Computed values

Crystal  Space group  Case  Functional  Remark  Result  measured
InGaAsSb  P3m1  -3.6% biaxial strain in the (0001) plane, other dimensions held  PBE  -  average distance from each atom to its closest neighbor 2.592 Å; smallest first-neighbour distance of arsenic 2.539 Å; maximum distance from As to its first-shell neighbors 2.636 Å  -
AlB2-type HfB2  P6/mmm  -  PBEsol  -  second-order elastic constant C33 480.3 GPa; second-order elastic constant C44 278.8 GPa; Poisson's ratio (Hill) 0.129; polycrystalline longitudinal sound velocity 7.307 km s⁻¹; polycrystalline transverse sound velocity 4.768 km s⁻¹; elastic-constant Debye temperature TD 728.4 K  Poisson's ratio = 0.12 (polycrystal), Debye temperature = 550 K
Hf2TiN3  P-3m1, no. 164  -  LAK  doubtful: it includes the strain energy of another functional's geometry  E_form -1.79 eV atom⁻¹  -
SbGaP2  Pmmn, no. 59  -  PBE  doubtful  electronic density of states near the Fermi level (within about 0.2 eV) 0.334 states/eV per atom  -
Hf3ZrS7Se  Cm, no. 8  -1.2% uniaxial strain along [010]  PET-OMat-S+D3(BJ) (machine-learned potential)  -  mean atomic volume 21.8 A^3/atom  -
Zr4Al2CN  P-31m, no. 162  -  PBEsol  -  calculated band gap Eg 0.00 eV  -
Y2Ru2O7  Fd-3m, no. 227  -  MACE-MPA-0 (machine-learned potential)  -  mean atomic volume 12.3 A^3/atom  -
Zr2HfO6  I4/mmm  at 4.5 GPa  vdW-DF-cx  -  mean atomic volume 10.7 A^3/atom  -